First-principles data

keatite (SiO₂) (P4₃2₁2, tetragonal), -1.5% strain applied along the [110] axis | HSE06 hybrid DFT | calculated Eg (direct) 7.497 eV [experimental value: unstrained SiO2 (P42/mnm): optical gap = 8.75 eV (single crystal, 290 K, optical absorption threshold)]
GaAl₅P₅Sb (P3m1, trigonal) | PET-OMat-S (machine-learned potential) | C44 37.16 GPa | isotropic Poisson ratio (VRH) 0.262 | calculated Vickers hardness (empirical relation) 6.159 GPa | speed of sound (longitudinal, polycrystalline) 6.494 km/s | polycrystalline transverse sound velocity 3.687 km/s | Debye temperature (elastic) 434.2 K
Sc₄Ir₂Tl (R3̄m, rhombohedral) | r2SCAN meta-GGA | calculated electronic band gap 0.00 eV
C₇H₁₁NO₅ (P1̄, triclinic), -1% strain applied along the [010] axis | SevenNet-l3i5+D3(BJ) (machine-learned potential) | volume 8.4 A^3/atom [experimental value: unstrained C7H11NO5 (P-1): volume = 9.05 Å³/atom (295 K, diffraction)]
C₂CuN₂Se₂ (C2/m, monoclinic), at 1 GPa | HSE06+D3(BJ) (remark: doubtful) | magnetic moment 0.14 μB/atom
In5AlP5Sb (Pmm2) | DFT (PBEsol) | calculated electronic band gap 0.25 eV
PtB (I41/amd) | DFT-LDA | density of electronic states g(E) within roughly 0.2 eV on either side of the Fermi level 0.467 states/eV per atom
Cu3AgCd2Si2Se4Te4 (C2) | MACE-MPA-0 (machine-learned potential) | softest optical mode frequency at q = 0 (negative if unstable) 29.32 cm-1